At the PBEsol level, V6CN2 (P312, no. 149) shows a V/N of 10 Å^3/atom. At the PBE level, GeS2 (I-42d, no. 122) (+3% [110] uniaxial strain, lateral dimensions fixed) shows an average nearest-neighbor distance of 2.254 angstrom, a shortest Ge–neighbor distance in the first coordination shell of 2.254 angstrom and a maximum distance from Ge to its first-shell neighbors of 2.256 angstrom. At the PBE level, CsPbCl3 (Pnma) shows a theoretical minimum direct band gap of 3.487 eV. At the PBEsol level, NbCrN2 (P4/mmm, no. 123) ([100] axis strained uniaxially by +1.5%) shows a V/N of 10 Å^3/atom. At the r2SCAN level, In4Al2NSb5 (P3m1, no. 156) shows an electronic density of states near the Fermi level (within about 0.4 eV) of 0.098 states/eV per atom. According to PET-OMat-S (machine-learned potential), Mo5B2Si (T2) has a V/N of 13 Å^3/atom. As measured, it has a volume of 12.47 Å³/atom (diffraction). According to PBEsol, PbMg3S2Se2 (Cmmm) has a formation energy per atom of -1.1 eV/atom. At the PBE level, PbC (P-6m2, no. 187) shows an electronic density of states near the Fermi level (within about 0.2 eV) of 0.534 states/eV per atom and an avg. Fermi velocity vF of 7.773 10⁵ m/s. According to r2SCAN, LuOs3B2 (P6/mmm, no. 191) (-0.8% (10-10) biaxial strain) has an electronic density of states near the Fermi level (within about 0.2 eV) of 0.493 states/eV per atom, an energy relative to the unstrained structure of 2.444 meV per atom and an avg. in-plane stress (+ = tension) of -3.711 GPa. At the r2SCAN level, Zn3SSeTe (P3m1, no. 156) shows a unit-cell parameter a of 4.045 angstrom, a length of lattice vector c of 19.91 angstrom, a ρ of 5.117 g/cc and an average nearest-neighbor distance of 2.442 angstrom. According to LDA, ScNbSi2 (Pmc21, no. 26) (-1.5% (001) biaxial strain) has an electronic density of states near the Fermi level (within about 0.2 eV) of 0.270 states/eV per atom. At the PBE+SOC level, HfSiC2 (P63mc, no. 186) shows a V/N of 13 Å^3/atom. At the non-SCC DFTB (tight binding) level, 3C-SiC shows a relative total energy (P3m1 phase taken as zero) of -4.61 meV per atom. At the LDA level, 2H-WSe2 (+3% [11-20] uniaxial strain, lateral dimensions fixed) shows an energy relative to the unstrained structure of 11.08 meV per atom and a σ_uniaxial (tensile > 0) of 5.830 GPa. At the PBEsol level, EuIn2Si2 (P4mm) (remark: doubtful) shows an electronic density of states near the Fermi level (within about 0.2 eV) of 0.467 states/eV per atom and a spin polarization around the Fermi energy of 54.15 %. According to SevenNet-0 (machine-learned potential), HfGe3O8 (Cmmm) has a V/N of 11 Å^3/atom.